{"formula": "germanium diselenide (GeSe2)", "sg": "Ibam, no. 72", "case": "fixed SiSe2 cell", "xc": "PBE+D3(BJ)", "remark": "doubtful", "hole mass (harmonic mean over directions) [m_e]": 0.437}
{"formula": "BaSrSi4", "sg": "P2/m", "xc": "PET-MAD-S 1.6 (machine-learned potential)", "shear modulus (Hill average) [GPa]": 32.45, "Young's modulus (Hill average) [GPa]": 80.42, "Poisson's ratio (Hill average)": 0.239, "longitudinal speed of sound in a polycrystal [km/s]": 4.985, "transverse speed of sound in a polycrystal [km/s]": 2.919, "elastic Debye temperature [K]": 331.7}
{"formula": "TiZnMnO4", "sg": "Imma, no. 74", "xc": "PBE", "volume [Å³/atom]": 11}
{"formula": "CuGaRbN2", "sg": "P-4m2, no. 115", "case": "+3% [001] uniaxial strain", "xc": "r2SCAN", "calculated band gap [eV]": 0.0}
{"formula": "SrHfO3", "sg": "P4/mbm", "case": "+0.75% uniaxial strain along [110]", "xc": "GLLB-SC", "calculated smallest direct gap [eV]": 6.941, "measured": "SrHfO3 (Pnma): band gap = 6.1 eV (film, spectroscopic ellipsometry)"}
{"formula": "tantala (Ta2O5)", "sg": "Cmmm, no. 65", "case": "+1% [010] uniaxial strain", "xc": "PBE", "lattice constant a [Å]": 3.850, "lattice constant b [Å]": 13.28, "lattice constant c [Å]": 3.891, "density [g/cm³]": 7.378, "mean distance to the nearest neighbour [Å]": 1.951, "shortest distance from Ta to its first shell of neighbours [Å]": 1.922, "measured": "unstrained Ta2O5 (phase not stated): density = 8.2 g/cm³ (given as specific gravity)"}
{"formula": "ordered Sb2S1.5Te1.5", "sg": "Immm, no. 71", "case": "P = 4 GPa", "xc": "LDA", "lattice constant a [Å]": 3.635, "lattice constant b [Å]": 5.820, "lattice constant c [Å]": 22.70, "density [g/cm³]": 6.679, "mean distance to the nearest neighbour [Å]": 2.786, "shortest distance from Sb to its first shell of neighbours [Å]": 2.691}
{"formula": "α-zirconium", "xc": "PBE", "lowest optical phonon at the zone centre (negative if imaginary) [cm⁻¹]": 76.23}